{"compound": "Sr₂Ir₃Al", "space_group": "P6₃/mmc, hexagonal", "method": "r²SCAN", "atomic volume [Å³ per atom]": 19.2}
{"compound": "T′-phase samarium cuprate", "method": "r²SCAN", "atomic volume [Å³ per atom]": 13.1}
{"compound": "K₅Ni₂O₆", "space_group": "Cm, monoclinic", "method": "r²SCAN", "atomic volume [Å³ per atom]": 20.9}
{"compound": "NaCa₂Ir₃O₉", "space_group": "Cmcm, orthorhombic", "method": "r²SCAN", "atomic volume [Å³ per atom]": 11.2}
{"compound": "lead zirconate", "space_group": "Amm2, orthorhombic", "method": "r²SCAN", "atomic volume [Å³ per atom]": 14.7, "measured": "volume = 14.36 Å³/atom (diffraction)"}
{"compound": "LuPb₃", "space_group": "Pmma, orthorhombic", "method": "r²SCAN", "atomic volume [Å³ per atom]": 29.0}
{"compound": "Ba2PbI6", "space_group": "P-62m", "method": "HSE06+D3", "atomic volume [Å³ per atom]": 37.3}
{"compound": "SrMnAs2", "space_group": "Pnma", "method": "r²SCAN", "atomic volume [Å³ per atom]": 23.4}
{"compound": "NbReO5Cl2", "space_group": "P1", "method": "r2SCAN+rVV10", "atomic volume [Å³ per atom]": 20.3}
{"compound": "CsTi₂AsTe₂", "space_group": "P4/mmm, tetragonal", "method": "r²SCAN", "atomic volume [Å³ per atom]": 31.4}
{"compound": "CsRb2CuO2", "space_group": "I4/mmm", "method": "HSE", "atomic volume [Å³ per atom]": 25.8}
{"compound": "NaPN₂", "space_group": "R-3m, rhombohedral", "method": "r²SCAN", "atomic volume [Å³ per atom]": 8.9, "measured": "NaPN2 (I-42d): volume = 10.78 Å³/atom (diffraction)"}
{"compound": "MgMnGe", "space_group": "P4/nmm, tetragonal", "method": "GGA-PBE", "atomic volume [Å³ per atom]": 19.3, "measured": "volume = 17.21 Å³/atom (diffraction)"}
{"compound": "LiAlSiS₄", "space_group": "I-4, tetragonal", "method": "r²SCAN", "atomic volume [Å³ per atom]": 21.3}
{"compound": "Zr₄Co₂In₅", "space_group": "P2/m, monoclinic", "method": "r²SCAN", "atomic volume [Å³ per atom]": 20.3}
{"compound": "ScBr3", "space_group": "C2/c", "method": "r2SCAN+rVV10", "atomic volume [Å³ per atom]": 29.6}